DFT results

[PET-OMat-S (machine-learned potential)] tetragonal Fe in I4/mmm, no. 139, -3.6% biaxial strain in the (110) plane (remark: doubtful: it relaxed to a cell whose proportions differ from the given one's by over 8%): maximum zone-centre vibrational frequency of the computational cell = 304.1 1/cm, energy difference ΔE with respect to the unstrained lattice = 25.32 meV/atom, mean in-plane stress (negative in compression) = -13.03 GPa
[PBE] hexagonal MnSe in P6_3/mmc, no. 194 (remark: not the ground state): DOS within ~0.2 eV of EF = 0.744 states/eV per atom, average vF = 3.410 10⁵ m/s, spin polarisation of the electronic states near the Fermi level = -4.26 %, largest on-site spin moment = 3.644 Bohr magnetons
[PBEsol] trigonal MoVN2 in P3m1, no. 156, P3m1 order with 19% unlike pairs: DOS within ~0.4 eV of EF = 0.370 states/eV per atom, energy per atom referenced to the P3m1-ordered phase with 12% unlike pairs = -8.793 meV/atom
[PET-OMAD-S+D3(BJ) (machine-learned potential)] rhombohedral ordered Mg0.625Zn0.375O in R3m, no. 160: volume per atom = 9.3 A^3/atom
[PBEsol] trigonal Cu2AuI3 in P3m1, no. 156, -2.4% uniaxial strain along [11-20]: theoretical minimum direct band gap = 0.474 eV
[r2SCAN+rVV10] Ti2CS2 in I4/mmm, -0.5% biaxial strain in the (001) plane (remark: doubtful): DOS within ~0.2 eV of EF = 0.187 states/eV per atom
[HSE06@PBE] SnCaO2, free-standing 2D crystal, +1.6% biaxial strain in its plane: theoretical minimum direct band gap = 2.720 eV
[PBE] monoclinic AlGaYN3 in P2_1, no. 4, +1.6% uniaxial strain along [010]: longest N bond length in the first coordination shell = 2.020 angstrom, average strain perpendicular to the loading direction = -0.435 %
[r2SCAN+D3(BJ)] rhombohedral ordered AlTe0.5Se0.5 in R3m, no. 160: theoretical minimum direct band gap = 1.815 eV
[PET-OMat-S+D3(BJ) (machine-learned potential)] trigonal HgCd2SeTe2 in P3m1, no. 156: C44 = 10.98 GPa, Poisson's ratio from the Hill-averaged bulk and shear moduli = 0.361, longitudinal wave speed cL in a polycrystal = 3.043 km s⁻¹, aggregate shear-wave velocity VS = 1.418 km s⁻¹, elastic Debye temperature θD = 148.5 K
[SevenNet-0 (machine-learned potential)] tetragonal Ag2BaSe2 in I4/mmm, no. 139, +1% biaxial strain in the (001) plane: volume per atom = 25.7 A^3/atom
[PBE] cubic Au in Fm-3m, no. 225: volume per atom = 17.9 A^3/atom; vs observed: volume 16.88 Å³/atom (293 K, diffraction)